First-principles data

With WC, we obtain for InScO3 in P63/mmc (on the lattice of InGaO3) a calculated VBM–CBM gap of 2.7 eV.
Measurements on CuO2Sc (R-3m) find an optical gap of 3.88 eV (3-layer polytype, powder, UV-vis absorption spectra). Calculations on delafossite CuO2Sc in R-3m, No. 166 with hybrid DFT (HSE06) yield a calculated VBM–CBM gap of 3.6 eV.
In experiments on Bi2O3 (phase not stated), the band gap is 2.8 eV (n-type electrode). Calculations on HP-Bi2O3 (+1.6% (0001) biaxial strain) with hybrid DFT (HSE06) yield a calculated VBM–CBM gap of 2.8 eV.
With hybrid DFT (HSE06), we obtain for MoAg in Amm2 a calculated VBM–CBM gap of 0.0 eV.
With DFT-PBEsol, we obtain for trigonal BaAlSnH (barium aluminum tin hydride) in P3m1, No. 156 a calculated VBM–CBM gap of 0.7 eV.
Calculations on Y2Sc3In2N7 in R3m with DFT (r2SCAN) yield a calculated VBM–CBM gap of 1.1 eV.
Calculations on InGa5P3Sb3 in P3m1 (at 2 GPa) with rVV10 yield a calculated VBM–CBM gap of 0.0 eV.
With hybrid DFT (HSE06), we obtain for Pb2Sn2MgTe5 in R3m a calculated VBM–CBM gap of 0.6 eV.
With B1WC, we obtain for tetragonal LiNaO4SiSr in I-4, No. 82 (-1% (001) biaxial strain) a calculated VBM–CBM gap of 6.2 eV.
With DD-RSH-CAM, we obtain for cubic LiTiRhPb intermetallic in F-43m, No. 216 (uniaxially strained by +0.5% along [001]) a calculated VBM–CBM gap of 1.2 eV.
With hybrid DFT (HSE06), we obtain for TaRh4Al5 in P4/mmm (on the lattice of TaNi4Al5) a calculated VBM–CBM gap of 0.0 eV.
Calculations on hexagonal CsScS2 (cesium scandium sulfide) in P63/mmc, No. 194 (1.5 GPa) with hybrid DFT (HSE06) yield a calculated VBM–CBM gap of 2.6 eV.
Calculations on rhombohedral Cu6Se6Te in R-3m, No. 166 with hybrid DFT (HSE06) yield a calculated VBM–CBM gap of 0.0 eV.
With DD-r2SCANH, we obtain for tetragonal KN3 in I4/mcm, No. 140 (-3% [100] uniaxial strain, lateral dimensions fixed) a calculated VBM–CBM gap of 7.7 eV.
Calculations on orthorhombic Mg3SeTe3Zn in Pmm2, No. 25 with DFT (LDA) yield a calculated VBM–CBM gap of 1.4 eV.
With HSEsol, we obtain for tetragonal CGe3Pb4 in P-4m2, No. 115 (+1.5% (001) biaxial strain) a calculated VBM–CBM gap of 0.0 eV.